Computed values

| formula | symmetry | case | theory | remark | computed minimum direct energy gap [eV] | measured |
|---|---|---|---|---|---|---|
| celestite (O$_{4}$SSr) | - | - | PBE0 | - | 8.88 | - |
| BiS$_{2}$Tl | R$\bar{3}$m, No. 166 | - | rVV10 | - | 0.34 | band gap 0.4 eV |
| Ba$_{3}$Bi$_{2}$O$_{9}$Te | P$\bar{3}$c1, No. 165 | - | revPBE | - | 2.22 | - |
| rocksalt BrRb | - | cell and ions relaxed in r2SCAN+rVV10 | an optimally tuned hybrid with spin-orbit coupling | - | 7.69 | band gap 7.4 eV (rocksalt) |
| kamiokite (Fe$_{2}$Mo$_{3}$O$_{8}$) | - | - | PBE0 | - | 2.86 | band gap 1.0 eV (polar hexagonal A2Mo3O8 (kamiokite type), single crystal, optical transmittance) |
| LaCuOS | P4/nmm | on the r2SCAN structure | CAM-B3LYP | - | 5.81 | band gap 3.1 eV (ZrCuSiAs type, direct) |
| sulvanite Cu$_{3}$NbS$_{4}$ | P$\bar{4}$3m, No. 215 | single point on the r2SCAN geometry | HISS | - | 3.46 | - |
| double perovskite Ba$_{2}$O$_{6}$TaYb | - | - | r²SCANh | - | 3.49 | - |
| chalcopyrite CdSnP2 | I-42d | on the r2SCAN+rVV10 structure | DD-r²SCANH with spin-orbit coupling | - | 1.26 | band gap 1.14 eV |
| CoCu$_{2}$S$_{4}$Sn | I$\bar{4}$2m, No. 121 | single point on the r2SCAN geometry | G0W0 from r²SCAN | - | 1.07 | - |
| CsO$_{8}$Te$_{3}$Y | R$\bar{3}$, No. 148 | - | RPBE | - | 3.51 | - |
| demicheleite-(Br) (BiBrS) | - | cell and ions relaxed in r2SCAN+rVV10 | evGW0 | - | 3.13 | BiBrS (Pnma): smallest direct gap 2.25 eV (nanostructure, optical absorption) |
| Cs$_{5}$P$_{5}$Se$_{12}$ | P$\bar{4}$, No. 81 | - | r²SCAN0 | - | 3.40 | optical gap 2.17 eV (approximate, absorption edge) |
| rock-salt RbF | Fm-3m | - | r²SCAN0 | - | 8.99 | optical gap 9.5 eV (lowest absorption peak) |
| Ba$_{3}$Er$_{2}$P$_{4}$S$_{16}$ | Pbcn, No. 60 | - | HSEsol | 4f levels left out | 3.37 | - |
| antifluorite K$_{2}$Se | Fm$\bar{3}$m, No. 225 | - | DFT (LDA) | - | 2.30 | - |